Task: estimate the PBEsol+SOC result for tetragonal GaFe<sub>2</sub> (space group #140).
Answer: net magnetization 1.56 μB per atom

Q: What does r2SCAN meta-GGA give for tetragonal PtRh<sub>2</sub>Mo<sub>3</sub> (space group #123)?
A: The theoretical density is 12.96 g/cm^3, the ⟨d<sub>NN</sub>⟩ is 2.719 Å, the unit cell dimension a is 2.719 Å, the c is 11.93 Å and the ⟨d⟩ from the Mo site to its 12 NNs is 2.751 Å.

Q: What does HISS give for cubic BN (uniaxially strained by +2.4% along [001])?
A: The calculated smallest direct gap is 11.46 eV, the E<sub>strained</sub> − E<sub>unstrained</sub> is 8.341 meV per atom and the applied uniaxial stress (σ > 0 for tension) is 19.48 GPa.
In the lab, BN (hexagonal layered, P63/mmc) shows a smallest direct gap of 6.36 eV (film, 300 K, photocurrent excitation spectroscopy).

Q: What does MACE-MPA-0 (machine-learned potential) give for tetragonal Mg<sub>4</sub>RbSb<sub>3</sub> (space group #123) (under 2 GPa)?
A: The average volume per atom is 29.5 A^3/atom.

Task: estimate the PET-OMat-S (machine-learned potential) result for monoclinic RuTa<sub>5</sub> (space group #12) (uniaxially strained by -1.5% along [010]) (remark: without LO-TO splitting).
Answer: highest-frequency Γ mode without LO–TO splitting 192 cm-1

Q: What does DFT (PBEsol) give for rhombohedral ordered GaP<sub>0.8</sub>As<sub>0.2</sub> (space group #160)?
A: The lowest optical-branch frequency at the BZ center (negative for an imaginary mode) is 50.93 cm-1.

Task: estimate the r2SCAN meta-GGA result for monoclinic ordered Ga<sub>0.5</sub>Al<sub>0.5</sub>Sb (space group #11).
Answer: ΔH<sub>f</sub> -0.13 eV/atom

Task: estimate the CHGNet 0.3.0+D3(BJ) (machine-learned potential) result for Sc3VO4Br4 (space group Fmm2).
Answer: average volume per atom 20.2 A^3/atom

Task: estimate the r2SCAN meta-GGA result for monoclinic Cd<sub>4</sub>ZnBeS<sub>6</sub> (space group #8).
Answer: unit cell dimension a 6.895 Å, length of lattice vector b 11.93 Å, c 6.449 Å, theoretical density 4.484 g/cm^3, ⟨d<sub>NN</sub>⟩ 2.316 Å and lattice angle β of the conventional cell 90.03 °

Task: estimate the PET-MAD-S 1.6+D3(BJ) (machine-learned potential) result for KCaP (space group P-62m) (remark: without LO-TO splitting).
Answer: highest-frequency Γ mode without LO–TO splitting 308 cm-1

Q: What does PET-MAD-S 1.6 (machine-learned potential) give for monoclinic Ga<sub>4</sub>Cu<sub>2</sub>As<sub>2</sub>SeS<sub>3</sub> (space group #5)?
A: The average volume per atom is 20.6 A^3/atom.

Q: What does r2SCAN+D3(BJ) give for NaCdPO4 (space group I-4) (+1.5% biaxial strain in the (100) plane)?
A: The average ε<sub>∞</sub> is 2.446 and the directionally averaged long-wavelength refractive index is 1.564.

Q: What does HSE12s give for orthorhombic InB<sub>3</sub>Sb<sub>2</sub>As<sub>2</sub> (space group #38)?
A: The calculated band-gap energy is 0.00 eV.

Q: What does PET-MAD-S 1.6 (machine-learned potential) give for Ti3WAl2 (space group P-3m1)?
A: The c<sub>44</sub> is 56.67 GPa, the Poisson's ratio (Voigt–Reuss–Hill average) is 0.303, the longitudinal sound velocity v<sub>l</sub> (polycrystalline) is 5.790 km/s, the aggregate shear-wave velocity V<sub>S</sub> is 3.076 km/s and the Debye temperature from elastic wave velocities is 407.0 K.

Task: estimate the DFT (PBEsol) result for orthorhombic In<sub>3</sub>Pd<sub>3</sub>Pt<sub>3</sub>Sc<sub>2</sub>Zr (space group #44) (+2% equibiaxial strain in (100)).
Answer: lowest optical-branch frequency at the BZ center (negative for an imaginary mode) 30.98 cm-1

Task: estimate the r2SCAN meta-GGA result for tetragonal PbNi<sub>2</sub>Pt (space group #119) (remark: doubtful).
Answer: lowest optical-branch frequency at the BZ center (negative for an imaginary mode) 117.3 cm-1

Q: What does r2SCAN meta-GGA give for tetragonal Mo<sub>2</sub>WTa<sub>2</sub> (space group #107)?
A: The phonon-limited in-plane resistivity ρ<sub>ab</sub> at 300 K is 4.907 μΩ cm, the phonon resistivity ρ<sub>ph</sub> parallel to c at T = 300 K is 6.902 μΩ cm, the dimensionless electron–phonon coupling λ<sub>el</sub>-ph is 0.251 and the electron mean free path (EMFP) at 300 K is 17.16 nm.

Task: estimate the DFT (PBEsol) result for tetragonal AlRh<sub>2</sub>Ta (space group #123).
Answer: bulk modulus K 237 GPa

Task: estimate the CAM-B3LYP result for delafossite AlCuO<sub>2</sub> (space group #166) (uniaxial [0001] strain of +2%, laterally clamped).
Answer: calculated band-gap energy 6.67 eV

Task: estimate the r2SCAN meta-GGA result for tetragonal NbV<sub>4</sub>Ge<sub>4</sub> (space group #87).
Answer: lowest optical-branch frequency at the BZ center (negative for an imaginary mode) -102.6 cm-1

Q: What does WC give for tetragonal SnHfO<sub>4</sub> (space group #141) (remark: doubtful: it includes the strain energy of another functional's geometry)?
A: The ΔH<sub>f</sub> is -2.40 eV/atom.

Q: What does vdW-DF-cx give for trigonal Al<sub>2</sub>TiSr<sub>3</sub>O<sub>9</sub> (space group #164)?
A: The mean density of states in a window of roughly ±0.4 eV centred on E<sub>F</sub> is 0.561 states/eV per atom.

Task: estimate the r2SCAN meta-GGA result for orthorhombic PtRhTi (space group #44).
Answer: theoretical density 12.85 g/cm^3, ⟨d<sub>NN</sub>⟩ 2.654 Å, unit cell dimension a 2.838 Å, length of lattice vector b 3.578 Å, c 8.802 Å and ⟨d⟩ from the Ti site to its 12 NNs 2.756 Å

Task: estimate the AM05 result for hexagonal Cu<sub>3</sub>Ni<sub>2</sub>Al (space group #191).
Answer: calculated band-gap energy 0.00 eV